crystal, symmetry, theory, volume [Å³ per atom], measured
tetragonal MnPd4, I4/m, DFT (r2SCAN), 14.9, -
monoclinic V3B7, C2/m, DFT (r2SCAN), 8.0, -
monoclinic Ca2FeOsO6, P2_1, r²SCAN+U, 11.4, -
tetragonal Cu9Al3Ge, P-42m, DFT (r2SCAN), 12.4, -
monoclinic SnTaO3N, Cm, DFT (r2SCAN), 12.0, -
NbMo2Tc3, P-3m1, r²SCAN+rVV10, 15.2, -
rhombohedral HgGeO3, R-3, HSE06+D3, 11.6, -
rhombohedral Zr2CN, R-3m, DFT (r2SCAN), 12.6, -
monoclinic Mg3InSb5Se6S6, Cm, r²SCANh, 27.5, -
tetragonal LaIrSi3, I4mm, DFT (r2SCAN), 18.1, volume 17.99 Å³/atom (diffraction)
cubic CrAl4, Im-3m, DFT (r2SCAN), 18.2, -
chalcopyrite BeCN2, -, HSEsol, 6.0, -
orthorhombic Ca2HgAs2, Cmc2_1, DFT (r2SCAN), 25.4, -
wurtzite ZnO, P63mc, DFT (r2SCAN), 11.8, "volume 11.90 Å³/atom (293 K, diffraction)"
hexagonal Sc3Mg7N2, P6_3/mmc, DFT (r2SCAN), 19.1, -
monoclinic TiVO4, Pc, r²SCAN+U, 10.1, -
Mo3CH2, Immm, DFT (r2SCAN), 9.3, -
cubic calcium peroxide (CaO2), Pa-3, hybrid DFT (HSE06), 13.3, -
YAgZnTe3, R3m, DFT (r2SCAN), 30.8, -
tetragonal CsCoO2, I-42d, r²SCAN+U, 17.9, -
orthorhombic AgCdAlTeSe2, C222_1, DFT (r2SCAN), 28.0, -
In4Se3S2, C2/m, r²SCAN+rVV10, 24.3, -
monoclinic Hf3Ti2NbN6, Cm, DFT (r2SCAN), 10.8, -
monoclinic lanthanum metaborate (LaB3O6), P2_1/c, DFT (r2SCAN), 9.1, LaB3O6 (C2/c): volume 10.53 Å³/atom (diffraction)
monoclinic Y3Cu3O8, P2_1, DFT (r2SCAN), 13.4, -
ZnAl2, Cmcm, optB86b-vdW, 16.1, -
trigonal copper antimony ditelluride (CuSbTe2), P3m1, HSEsol, 27.5, -
monoclinic SrTi3O7, P2_1/m, hybrid DFT (HSE06), 12.1, -
MgP2N4, R-3, DFT (r2SCAN), 10.7, -
orthorhombic TlAgSc2Te4, Cmcm, DFT (r2SCAN), 29.6, -
monoclinic CsAmO4, P2_1/c, DFT (r2SCAN), 18.0, -
monoclinic Ra4PdPt4Cd, C2/m, DFT (PBEsol), 26.6, -